r2SCAN+rVV10 gives Rh2Cu3 in I4/mmm (remark: doubtful) a magnetic moment per atom of 0.34 μB per atom.
MGGAC gives tetragonal RbBaAgVSe4 in I-4 a magnetic moment per atom of 0.12 μB per atom.
PBEsol gives cubic FeTaF6 in Fm-3m (+2% uniaxial strain along [001], other dimensions held) a magnetic moment per atom of 0.38 μB per atom.
WC gives cubic ReFe2In in Fm-3m a magnetic moment per atom of 0.53 μB per atom.
LDA+U predicts that rhombohedral VGaF6 in R-3 (+1.5% biaxial strain in the (0001) plane) has a magnetic moment per atom of 0.25 μB per atom.
LDA+SOC gives chi-WCo3 (-3% uniaxial strain along [0001]) a magnetic moment per atom of 0.06 μB per atom.
r2SCAN gives tetragonal YTiCu2 in P4/mmm (on the lattice of YTiRu2) a magnetic moment per atom of 0.17 μB per atom.
HSE06 predicts that cubic ordered Hf0.5Zr0.5Mn2 in F-43m (-1% uniaxial strain along [110]) has a magnetic moment per atom of 1.81 μB per atom.
rVV10+U predicts that RbCrS2 in R3m has a magnetic moment per atom of 0.75 μB per atom.
r2SCAN predicts that orthorhombic MnNi5 in Cmmm (+3.38% shear strain between [100] and [010]) has a magnetic moment per atom of 1.17 μB per atom.
HSE06 predicts that full-Heusler VRu2Si (at 2.5 GPa) (remark: not the ground state) has a magnetic moment per atom of 0.25 μB per atom.
PBEsol predicts that cubic Mn3AuN in Pm-3m (remark: not the ground state) has a magnetic moment per atom of 1.90 μB per atom.
r2SCAN gives cubic CrIr3 in Pm-3m a magnetic moment per atom of 0.33 μB per atom.
v2-sregTM gives trigonal RuCoPbO6 in P312 (at 4 GPa) a magnetic moment per atom of 0.30 μB per atom.
r2SCAN predicts that WRuCoNi in Pmmm has a magnetic moment per atom of 0.28 μB per atom.
PBEsol+SOC predicts that tetragonal Mn2FeAl3 in P4/mmm has a magnetic moment per atom of 0.69 μB per atom.
Experiment gives unstrained Co (P63/mmc) a saturation moment per atom of 1.72 μB (single crystal, Magnetization curves down to 2.4 K). HSE06 gives hcp cobalt (+2% uniaxial strain along [1-100]) (remark: doubtful: it relaxed to a cell whose proportions differ from the given one's by over 8%) a magnetic moment per atom of 2.14 μB per atom.
r2SCAN predicts that VWSe2Te2 in P3m1 (on the lattice of TaWSe2Te2) has a magnetic moment per atom of 0.17 μB per atom.
optB88-vdW predicts that hexagonal TiWS2Te2 in P-6m2 (remark: doubtful: the cells may be in different spin or electronic states, so their differences needn't come from the stated change) has a magnetic moment per atom of 0.03 μB per atom.
Measurements on unstrained MnFe2Si (L2_1, Fm-3m) find a saturation moment per atom of 0.583 μB. PBEsol gives cubic MnFe2Si in Fm-3m (-0.8% biaxial strain in the (110) plane) a magnetic moment per atom of 0.75 μB per atom.
PBEsol+SOC gives tetragonal Lu3Ni2O6 in I4/mmm (on the lattice of La3Ni2O6) (remark: doubtful) a magnetic moment per atom of 0.02 μB per atom.
As measured, unstrained LaMnSi (PbFCl type, P4/nmm) has a saturation moment per atom of 0.08 μB. PBEsol+SOC gives tetragonal LaMnSi in P4/nmm (on the lattice of LaMnGe) a magnetic moment per atom of 0.57 μB per atom.
OFR2 predicts that monoclinic MgCdVO4 in Cm has a magnetic moment per atom of 0.14 μB per atom.
PBEsol predicts that MnPd2 in Immm (remark: not the ground state) has a magnetic moment per atom of 1.45 μB per atom.